Computed values

According to HSE06, Bi$_{2}$InTe (space group P$\bar{1}$) (remark: doubtful: it includes the strain energy of another functional's geometry) has an energy of formation of -0.13 eV/atom.
At the r2SCAN level, La$_{6}$AsP$_{3}$Se$_{2}$ (space group C2) (+2.4% biaxial strain in the (100) plane) shows a lowest optical phonon at the zone centre (negative if imaginary) of 88.42 cm⁻¹.
At the RS-DDH level, Li$_{2}$Se (space group Fdd2) shows a calculated band gap of 4.26 eV.
According to LDA, Bi2OSe2 (space group Cmc21) has a volume of 23.5 Å³/atom.
At the HSE06 level, Tl$_{2}$KRbBr$_{2}$Cl$_{2}$ (space group P2/m) shows a mean distance from Cl to its 6 nearest neighbours of 3.336 Å and a mean distance from Br to its 6 nearest neighbours of 3.336 Å.
At the r2SCAN level, Ga$_{7}$P$_{2}$N$_{3}$Sb$_{2}$ (space group R3m) shows an energy of formation of -0.05 eV/atom.
According to HSE06, ZnAuBa$_{4}$ (space group P4/mmm) (remark: without LO-TO splitting) has a top optical phonon of 103 cm-1.
At the PBEsol level, Al$_{2}$TeSe$_{4}$ (space group I4/m) shows a long-wavelength refractive index (mean over directions) of 3.097.
According to HISS+SOC, SnCd$_{2}$SiP$_{4}$ (space group I$\bar{4}$) (+2.4% biaxial strain in the (110) plane, other dimensions held) has a calculated band gap of 2.02 eV.
According to PBEsol, Tl$_{2}$Fr$_{2}$I$_{3}$Br (space group Pm) (-2% uniaxial strain along [001]) has a calculated smallest direct gap of 2.731 eV.
According to LDA, BiAsO$_{4}$ (space group I4$_{1}$/a) has a volume of 12.3 Å³/atom. In the lab, BiAsO4 (I41/a) shows a volume of 12.58 Å³/atom (diffraction).
According to PBEsol, Au$_{2}$YSi$_{2}$ (space group I4/mmm) has a volume of 18.0 Å³/atom.